Simulation summary

formula & symmetry & case & theory & remark & result & experiment \\
\hline
VCo$_{3}$ & No. 221 & Pb$_{Co}$ center, on 1 of 24 sublattice sites & HSEsol & - & average DOS within approximately ±0.4 eV of the Fermi level 0.377 states/eV per atom & - \\
Cs4PdPtTe4 & C2/m & - & DFT (PBEsol) & - & formation energy -0.82 eV atom⁻¹ & - \\
Ti3Ru2Pt & P4/mmm & (110) surface, 4.4 Å film & vdW-DF2 & doubtful & average DOS within approximately ±0.2 eV of the Fermi level 0.873 states/eV per atom & - \\
V$_{5}$Se$_{2}$S$_{2}$ & No. 12 & neutral Vac$_{V}$ center (next to 2 S, 2 Se and 8 V), 27-atom simulation cell & r2SCAN meta-GGA & - & mean outward relaxation of the nearest neighbours around the defect -0.009 Å; largest displacement magnitude among host-lattice atoms 0.116 Å & - \\
TaTi$_{3}$Cu$_{6}$Ga$_{2}$ & No. 8 & - & r2SCAN meta-GGA & - & average distance from Ti to its 12 nearest neighbors 2.710 Å; average distance from Ta to its 12 nearest neighbors 2.715 Å & - \\
NbW & No. 129 & (110) slab, 11.2 Å thin film & DFT-LDA & - & average DOS within approximately ±0.2 eV of the Fermi level 1.300 states/eV per atom & - \\
PtPd$_{2}$Ni$_{5}$Ge$_{8}$ & No. 6 & - & HSE06 hybrid DFT & - & average DOS within approximately ±0.4 eV of the Fermi level 0.225 states/eV per atom & - \\
CaIrSn$_{3}$ & No. 107 & - & r2SCAN meta-GGA & - & average DOS within approximately ±0.4 eV of the Fermi level 0.393 states/eV per atom & - \\
Rh$_{5}$Pt & No. 189 & neutral V$_{Pt}$ center, 36-atom simulation cell & HSE06 hybrid DFT & - & average DOS within approximately ±0.4 eV of the Fermi level 1.243 states/eV per atom & - \\
Ag$_{3}$Sn & No. 194 & - & DFT (PBEsol) & - & formation energy -0.05 eV atom⁻¹ & Ag3Sn (Pmmn): formation enthalpy -18.76 kJ/mol (298.15 K, solid-state EMF at 327-427 K) \\
ZrCoGe & Cmc21 & - & PET-OMat-S (machine-learned potential) & - & average volume per atom 16.0 Å³/atom & - \\
ordered Hf$_{0.5}$Zr$_{0.5}$Se$_{0.5}$Te$_{1.5}$ & No. 1 & - & optPBE-vdW & - & average DOS within approximately ±0.4 eV of the Fermi level 0.241 states/eV per atom & - \\
Ag$_{2}$IrF$_{6}$ & No. 162 & Pb$_{Ag}$ center, dopant: Pb, 16.7% & HSE03 & - & total magnetic moment per cell 2 μ_B; maximum local spin moment 0.415 μ_B & - \\
Na$_{2}$Li$_{2}$NpO$_{5}$ & No. 8 & (010) slab, 4.5 Å thin film & r2SCAN meta-GGA & - & maximum local spin moment 1.238 μ_B & - \\
Sc$_{6}$ZnAl$_{5}$ & No. 65 & (010) slab, 7.1 Å thin film & r²SCAN+D3(BJ) & - & work function Φ 4.12 eV & - \\
La2AlSi & - & (110) film, about 10 Å thick (on the ordered crystal's own axes), with Ce for the outermost La & DFT (PBEsol) & - & magnetization M 0.08 μB per atom & - \\
Ir$_{2}$NiCu$_{2}$Al$_{5}$ & No. 38 & Cd$_{Al}$ center (next to 6 Al, 6 Cu and 2 Ni), on 1 of 20 sublattice sites & r2SCAN meta-GGA & - & average DOS within approximately ±0.4 eV of the Fermi level 0.260 states/eV per atom & - \\
Hf4NbC2N3 & Cm & - & r2SCAN meta-GGA & - & cell length a 10.19 Å; cell length b 4.536 Å; c 7.196 Å & - \\
D019 Fe$_{3}$Ga & - & Li$_{Ga}$ center, on 1 of 6 sublattice sites & PBEsol+DMFT & - & largest lasting magnetic moment of any d shell in the paramagnetic regime 1.540 μ_B; largest equal-time local magnetic moment of any d shell 2.222 μ_B & - \\
Hf$_{3}$Rh$_{2}$NiGa$_{3}$ & No. 189 & - & PET-OMat-S (machine-learned potential) & - & formation energy -0.76 eV atom⁻¹ & - \\
Cs$_{2}$GeAs$_{2}$ & No. 72 & Te$_{As}$ center, on 1 of 12 sublattice sites & r2SCAN meta-GGA & - & substitutional energy -0.11 eV & - \\
BaIrNiCu & R3m & (11-20) surface, 8.4 Å film & HSE06 hybrid DFT & doubtful: it includes the strain energy of another functional's geometry & surface energy σ 1.28 J m⁻² & - \\
BeH$_{2}$ & No. 122 & (110) slab, 13.9 Å thin film & r2SCAN meta-GGA & - & surface energy σ 0.95 J m⁻² & - \\
Nb2Pt2SeS3Te4 & - & sheet & PET-MAD-S 1.6 (machine-learned potential) & - & mixing energy relative to isostructural NbPtSe$_{2}$Te$_{2}$ and NbPtS$_{2}$Te$_{2}$ sheets 0.856 meV per atom & - \\